First-principles data

With r2SCAN+rVV10, we obtain for Cd₂SeS [P3m1, no. 156] a Ps of 50.8 μC cm⁻², a switching energy barrier ΔE (upper limit) of 86.1 meV atom⁻¹, an upper bound on the polar well depth of 86.1 meV atom⁻¹, an upper bound on the ideal switching field of 24.8 MV/cm and an excess energy of the non-polar reference phase over the polar crystal of 86.1 meV atom⁻¹.
With r2SCAN meta-GGA, we obtain for GaNb₃O₉ [Pmc2₁, no. 26] a Ps of 2.6 μC cm⁻², a switching energy barrier ΔE (upper limit) of 9.8 meV atom⁻¹, an upper bound on the polar well depth of 9.8 meV atom⁻¹ and an excess energy of the non-polar reference phase over the polar crystal of 9.8 meV atom⁻¹.
Calculations on CsMnF₄·2H₂O [C2/c, no. 15] with r2SCAN+U yield a Ps of 0.0 μC cm⁻².
Calculations on WMo3Se8 [P-6m2] with r2SCAN+rVV10 yield a Ps of 0.0 μC cm⁻².
With r2SCAN meta-GGA, we obtain for Mg₂NbN₃ [Cmc2₁, no. 36] a Ps of 97.5 μC cm⁻², a switching energy barrier ΔE (upper limit) of 33.2 meV atom⁻¹, an upper bound on the polar well depth of -28.2 meV atom⁻¹, an upper bound on the ideal switching field of 8.4 MV/cm and an excess energy of the non-polar reference phase over the polar crystal of -28.2 meV atom⁻¹.
With r2SCAN meta-GGA, we obtain for orthorhombic barium metatitanate a Ps of 43.6 μC cm⁻², a switching energy barrier ΔE (upper limit) of 8.3 meV atom⁻¹, an upper bound on the polar well depth of 8.3 meV atom⁻¹, an upper bound on the ideal switching field of 3.6 MV/cm and an excess energy of the non-polar reference phase over the polar crystal of 8.3 meV atom⁻¹. Measurements on BaTiO3 (Amm2) find a spontaneous polarisation of 36 μC/cm² (orthorhombic perovskite).
With r2SCAN meta-GGA, we obtain for copper silver sulfide [Pnma, no. 62] a Ps of 0.0 μC cm⁻².
Calculations on BiAlO₃ [R3m, no. 160] with r2SCAN meta-GGA yield a Ps of 104 μC cm⁻², a switching energy barrier ΔE (upper limit) of 70.5 meV atom⁻¹, an upper bound on the polar well depth of 70.5 meV atom⁻¹, an upper bound on the ideal switching field of 15.1 MV/cm and an excess energy of the non-polar reference phase over the polar crystal of 70.5 meV atom⁻¹.
Calculations on KPrSiS₄ [P2₁, no. 4] with r2SCAN+rVV10 (remark: 4f levels left out) yield a Ps of 6.6 μC cm⁻², a switching energy barrier ΔE (upper limit) of 1.7 meV atom⁻¹, an upper bound on the polar well depth of 1.7 meV atom⁻¹, an upper bound on the ideal switching field of 2.6 MV/cm and an excess energy of the non-polar reference phase over the polar crystal of 1.7 meV atom⁻¹.
With r2SCAN+rVV10, we obtain for K₆CdTe₄ [P6₃mc, no. 186] a Ps of 0.4 μC cm⁻², a switching energy barrier ΔE (upper limit) of 30.1 meV atom⁻¹, an upper bound on the polar well depth of 30.1 meV atom⁻¹ and an excess energy of the non-polar reference phase over the polar crystal of 30.1 meV atom⁻¹.
With r2SCAN meta-GGA, we obtain for calcium zirconium trioxide [Pbam, no. 55] a Ps of 0.0 μC cm⁻².
Calculations on Sr₈PtSi₂O₁₄ [C2, no. 5] with r2SCAN meta-GGA yield a Ps of 2.4 μC cm⁻², a switching energy barrier ΔE (upper limit) of 1.4 meV atom⁻¹, an upper bound on the polar well depth of 1.4 meV atom⁻¹, an upper bound on the ideal switching field of 13.0 MV/cm and an excess energy of the non-polar reference phase over the polar crystal of 1.4 meV atom⁻¹.
With r2SCAN meta-GGA, we obtain for La₂CuTiS₅ [Cmc2₁, no. 36] a Ps of 21.5 μC cm⁻², a switching energy barrier ΔE (upper limit) of 83.8 meV atom⁻¹, an upper bound on the polar well depth of 83.8 meV atom⁻¹, an upper bound on the ideal switching field of 58.5 MV/cm and an excess energy of the non-polar reference phase over the polar crystal of 83.8 meV atom⁻¹.
With r2SCAN+rVV10, we obtain for BaRh₂F₁₂ [P1̄, no. 2] a Ps of 0.0 μC cm⁻².
Calculations on Bi3(O2)(PO4)3 [C2] with r2SCAN meta-GGA yield a Ps of 0.9 μC cm⁻², a switching energy barrier ΔE (upper limit) of 17.9 meV atom⁻¹, an upper bound on the polar well depth of 17.9 meV atom⁻¹ and an excess energy of the non-polar reference phase over the polar crystal of 17.9 meV atom⁻¹.
Calculations on Li3AlGeO5 [Pna21] with r2SCAN meta-GGA yield a Ps of 85.3 μC cm⁻², a switching energy barrier ΔE (upper limit) of 57.7 meV atom⁻¹, an upper bound on the polar well depth of 53.6 meV atom⁻¹, an upper bound on the ideal switching field of 30.2 MV/cm and an excess energy of the non-polar reference phase over the polar crystal of 53.6 meV atom⁻¹.
With r2SCAN meta-GGA, we obtain for In₁₂Ga₄Ir₂O₁₅ [Pnn2, no. 34] a Ps of 9.1 μC cm⁻², a switching energy barrier ΔE (upper limit) of 2.6 meV atom⁻¹, an upper bound on the polar well depth of -10.0 meV atom⁻¹, an upper bound on the ideal switching field of 4.6 MV/cm and an excess energy of the non-polar reference phase over the polar crystal of 2.6 meV atom⁻¹.
Calculations on Ba₂FeInO₅ [Imma, no. 74] with r2SCAN+U yield a Ps of 0.0 μC cm⁻².
Calculations on Ba₄Te₃S [Pmmm, no. 47] with r2SCAN+rVV10 yield a Ps of 0.0 μC cm⁻².
With r2SCAN+rVV10, we obtain for Ag₂SnTeS₂ [Cmc2₁, no. 36] a Ps of 50.7 μC cm⁻², a switching energy barrier ΔE (upper limit) of 100 meV atom⁻¹, an upper bound on the polar well depth of 100 meV atom⁻¹, an upper bound on the ideal switching field of 23.7 MV/cm and an excess energy of the non-polar reference phase over the polar crystal of 100 meV atom⁻¹.
Calculations on NaYNiWO6 [P21] with r2SCAN+U yield a Ps of 19.6 μC cm⁻², a switching energy barrier ΔE (upper limit) of 34.9 meV atom⁻¹, an upper bound on the polar well depth of 34.9 meV atom⁻¹, an upper bound on the ideal switching field of 38.9 MV/cm and an excess energy of the non-polar reference phase over the polar crystal of 34.9 meV atom⁻¹.
Calculations on orthorhombic BIT [Aea2, no. 41] with r2SCAN meta-GGA yield a Ps of 64.1 μC cm⁻², a switching energy barrier ΔE (upper limit) of 24.0 meV atom⁻¹, an upper bound on the polar well depth of 24.0 meV atom⁻¹, an upper bound on the ideal switching field of 7.2 MV/cm and an excess energy of the non-polar reference phase over the polar crystal of 24.0 meV atom⁻¹. Measurements on Bi4Ti3O12 (Pc) find an electric polarisation of 50 μC/cm² (on a single crystal).
With r2SCAN+rVV10, we obtain for BaInAsO [Pmc2₁, no. 26] a Ps of 30.6 μC cm⁻², a switching energy barrier ΔE (upper limit) of 78.5 meV atom⁻¹, an upper bound on the polar well depth of 78.5 meV atom⁻¹, an upper bound on the ideal switching field of 24.1 MV/cm and an excess energy of the non-polar reference phase over the polar crystal of 78.5 meV atom⁻¹.
Calculations on Ba₂YInO₅ [Cmc2₁, no. 36] with r2SCAN meta-GGA yield a Ps of 44.1 μC cm⁻², a switching energy barrier ΔE (upper limit) of 78.6 meV atom⁻¹, an upper bound on the polar well depth of 78.6 meV atom⁻¹, an upper bound on the ideal switching field of 29.0 MV/cm and an excess energy of the non-polar reference phase over the polar crystal of 78.6 meV atom⁻¹.